Computed values

HSEsol predicts that orthorhombic Na2PdS2 (Immm) has a calculated direct gap Eg^dir of 2.38 eV, a ρ of 3.72 g/cm³ and an E_hull (compound itself excluded from the hull) of 13 meV/atom.

Measurements on BaGa2Se6Sn (trigonal, R3) find a band gap of 1.95 eV. PBEsol predicts that triclinic BaGa2Se6Sn (P1) has a calculated direct gap Eg^dir of 1.17 eV.

As measured, GaPO4 (P3121) has a band gap of 7.1 eV and a density of 3570 kg/m³. r²SCAN0 gives GaPO4 (I-4) a calculated direct gap Eg^dir of 8.35 eV, a ρ of 3.04 g/cm³ and an E_hull (compound itself excluded from the hull) of 7 meV/atom.

HSE06 predicts that Bi2GaO4Br (P4/nbm) has a calculated direct gap Eg^dir of 3.35 eV.

HSE06 predicts that trigonal Bi3CsTe6Tl2 (P-3m1) has a calculated direct gap Eg^dir of 0.86 eV.

HSE06 predicts that Ga2AlTe3 (C2/m) has a calculated direct gap Eg^dir of 2.01 eV.

HSE06 gives rhombohedral I3NaPb (R3c) a calculated direct gap Eg^dir of 2.98 eV.

Measurements on HgTe (F-43m) find a band gap of 0.0 eV (300 K). HSE06 predicts that orthorhombic HgTe (Cmce) has a calculated direct gap Eg^dir of 0.73 eV.

HSE06 gives spinel Na2O4W a calculated direct gap Eg^dir of 6.76 eV.

HSE06 gives RbPbSb (P-4m2) a calculated direct gap Eg^dir of 0.68 eV.

HSE06 predicts that trigonal Mg3PdSb4Y2 (P-3m1) has a calculated direct gap Eg^dir of 0.50 eV.

When Rb2Se (Fm-3m) is measured, the density is 3.22 g/cm³. r²SCANh predicts that antifluorite Rb2Se (Fm-3m) has a calculated direct gap Eg^dir of 3.03 eV, a ρ of 3.19 g/cm³ and an E_hull (compound itself excluded from the hull) of -181 meV/atom.